Calculations on Ba2YTaO6 (I4/m) with DFT (r2SCAN) yield a static relative permittivity of 35.8. Experimentally, BaY0.5Ta0.5O3 (alloy, Fm-3m) has a static permittivity of 33 (ceramic, microwave frequency). With PBEsol, at 300 K with vibrations, we obtain for cubic La4Pb3 (I-43d, #220) a finite-temperature volume V at 300 K (DFT-PBEsol, vibrations included) of 33.61 Å3/atom. Experimentally, it has a volume of 33.81 Å³/atom (diffraction). With a learned potential, quasi-harmonic to first order, on a structure that the potential relaxed and DFT didn't, we obtain for tetragonal CaLaTc4Si4 (P4/mmm, #123) a linear thermal expansion coefficient αc at 300 K calculated with a machine learning interatomic potential of 16.7 10⁻⁶/K. Calculations on tetragonal Ti2ReB2 (P4/mbm, #127) with DFT (PBEsol) yield a ρ(300 K) for 8 nm × 8 nm wire of 16.5 μΩ-cm. With DFT (r2SCAN), we obtain for tetragonal SrZn2Al2 (I4/mmm, #139) a minimum over directions of the r2SCAN phonon-limited resistivity ρ at 300 K of 9.65 μΩ-cm, a r2SCAN electrical resistivity anisotropy ratio (max/min) of 1.3, a phonon-limited resistivity at 77 K from the Ziman formula (r2SCAN) of 1.48 μΩ-cm, a temperature coefficient of the phonon-limited resistivity at 300 K in r2SCAN of 0.37 % per K, a τ_Drude(300 K) of 12.9 fs and an unscreened plasma frequency ωp from the r²SCAN functional of 6.02 eV. Calculations on triclinic Li3La3W2O12 (P1, #1) with DFT (r2SCAN) yield a calculated density of 6.75 g/cm^3, a decomposition energy (negative if stable) of 47 meV atom⁻¹ and a cohesive energy per atom of 6.27 eV/atom. With r²SCAN+rVV10, we obtain for rhombohedral uranyl fluoride (R-3m, #166) a net spin moment of 0.00 μB/atom. With DFT (r2SCAN), we obtain for rhombohedral Cs3Li3BiSb (R3m, #160) a calculated electronic band gap of 1.32 eV. With r²SCAN+rVV10, we obtain for tetragonal Na2LaPdBi4 (P4/nmm, #129) a calculated density of 8.55 g/cm^3, a decomposition energy (negative if stable) of 6 meV atom⁻¹, a cohesive energy per atom of 3.24 eV/atom and a density of states at the Fermi level of 0.47 per eV per atom. Calculations on hexagonal PaPtIn (P-62m, #189) with DFT (r2SCAN) yield a calculated density of 13.63 g/cm^3, a cohesive energy per atom of 5.62 eV/atom and a density of states at the Fermi level of 0.753 per eV per atom. With r²SCAN+rVV10, we obtain for hexagonal CsNaHfF6 (P6_3mc, #186) a static relative permittivity of 5.3. Calculations on orthorhombic Cs2TeSe2 (Cmc2_1, #36) with DFT (r2SCAN) yield an electronic dielectric permittivity εel (r2SCAN meta-GGA) of 5.69. Calculations on monoclinic RbAuBrCl2 (C2/m, #12) with hybrid DFT (HSE06) yield a calculated smallest direct band-gap energy Eg,dir of 1.22 eV. With r²SCAN+rVV10, we obtain for monoclinic Cs4AuBi3 (P2_1, #4) a heat of formation of -0.50 eV/atom. Calculations on AsO2 (C2/c) with DFT (r2SCAN) yield a net spin moment of 0.00 μB/atom. Calculations on tetragonal Mg3Pt2Hg (P4/mmm, #123) with DFT (r2SCAN) yield a net spin moment of 0.00 μB/atom.